{"formula": "delafossite copper tantalum nitride", "case": "(0001) biaxial strain, ε = +1.2%", "xc": "r²SCAN", "computed energy band gap [eV]": 0.81, "experiment": "unstrained CuTaN2 (delafossite, R-3m): band gap 1.5 eV (powder, diffuse reflectance)"}
{"formula": "Ta4WN4Cl4", "sg": "P3m1", "case": "at 2 GPa", "xc": "vdW-DF-cx", "computed energy band gap [eV]": 0.00}
{"formula": "Ba2SnTiO6 (barium tin titanium oxide)", "sg": "P4/mmm", "case": "at 16 GPa", "xc": "HSE06", "computed energy band gap [eV]": 3.38}
{"formula": "AuInAsCl", "sg": "P3m1", "xc": "rev-vdW-DF2", "computed energy band gap [eV]": 0.00}
{"formula": "Sc3Ga2N5", "sg": "I4/mmm", "case": "+2.4% biaxial strain in the (001) plane", "xc": "LDA", "computed energy band gap [eV]": 0.38}
{"formula": "KScZr2O6 (potassium scandium zirconium oxide)", "sg": "Amm2", "xc": "PW91", "computed energy band gap [eV]": 3.33}
{"formula": "lithium metaarsenite", "sg": "R-3m", "case": "lattice fixed to that of LiSbO2", "xc": "PBEsol", "computed energy band gap [eV]": 0.51}
{"formula": "Sn3Si", "sg": "P63mc", "xc": "HSE06", "computed energy band gap [eV]": 0.00}